{"compound": "LaSc7", "space_group": "P-6m2", "method": "PET-OMat-S (machine-learned potential)", "volume [Å³/atom]": 26.1}
{"compound": "orthorhombic Cu2GeSe3(100) surface", "system": "4.0 Å thick film", "method": "PBEsol", "electron affinity (EA) [eV]": 4.22}
{"compound": "Hf3La4O14Zr", "space_group": "R-3m, #166", "method": "revPBE", "remark": "doubtful: it includes the strain energy of another functional's geometry", "formation energy from the elements [eV per atom]": -3.55}
{"compound": "PtCu3", "space_group": "Pmmm", "method": "PBE", "unit cell dimension a [Å]": 2.720, "b [Å]": 3.585, "c-axis lattice parameter [Å]": 5.304, "crystallographic density D_x [g/cm3]": 12.38, "mean distance to the closest neighbouring atom [Å]": 2.575, "separation of the closest pair of atoms [Å]": 2.538}
{"compound": "Sb2Se2Te", "space_group": "R-3m, #166", "system": "freestanding sheet, 3 layers thick", "method": "revPBE+D3(BJ)", "cleavage energy E_cl [J m⁻²]": 0.65}
{"compound": "CeHfN2(110) surface", "space_group": "P4/mmm, #123", "system": "4.8 Å thick film", "method": "PBEsol", "mean distance to the closest neighbouring atom [Å]": 2.230, "film thickness measured between the outermost atomic centers [Å]": 2.726, "separation of the closest pair of atoms [Å]": 2.082}
{"compound": "CoGa3", "space_group": "P42/mnm", "system": "(100) surface, 12.5 Å film", "method": "PET-OMat-S (machine-learned potential)", "specific surface energy [J m⁻²]": 1.40}
{"compound": "Mg2TiGeO6", "space_group": "R3", "method": "PBE", "direction-averaged hole mass m_h (harmonic mean) [m₀]": 1.704, "energy relative to the composition-weighted average of MgGeO3 and MgTiO3 in their R-3 forms [meV per atom]": 23.26}
{"compound": "Al2GaInSe4", "system": "freestanding sheet", "method": "PBE", "remark": "doubtful", "electron affinity (EA) [eV]": 3.89}
{"compound": "α-PtTi(100) surface", "system": "9.3 Å thick film", "method": "PBE", "work function [eV]": 4.31}
{"compound": "GeSi2Sn", "space_group": "P-6m2, #187", "method": "r2SCAN", "remark": "doubtful", "density of states N(E) averaged over approximately E_F ± 0.4 eV [states/eV per atom]": 0.094}
{"compound": "Al3Zr", "space_group": "C2/m, #12", "system": "substitutional Sn impurity at the Al site (SnAl) (site 3 of 3), 1 of 24 replaced", "method": "r2SCAN", "density of states N(E) averaged over approximately E_F ± 0.4 eV [states/eV per atom]": 0.259}
{"compound": "fcc Li", "method": "MEAM (force field)", "volume [Å³/atom]": 21.3, "experiment": "volume = 21.35 Å³/atom (diffraction)"}
{"compound": "Pt2Si", "space_group": "Pnma, #62", "method": "SevenNet-l3i5 (machine-learned potential)", "volume [Å³/atom]": 15.1, "experiment": "Pt2Si (I4/mmm): volume = 15.49 Å³/atom (diffraction)"}
{"compound": "Al8Pd4Th", "space_group": "C2/m, #12", "system": "neutral Th-on-Pd antisite (ThPd), relative to the pure elements, supercell of 26 atoms", "method": "PBEsol", "formation enthalpy [eV]": 4.93}
{"compound": "rhombohedral Sb", "system": "substitutional Si (SiSb), 1 of 32 replaced", "method": "r²SCAN+rVV10", "remark": "doubtful: it includes the strain energy of another functional's geometry", "substitutional energy [eV]": 0.67}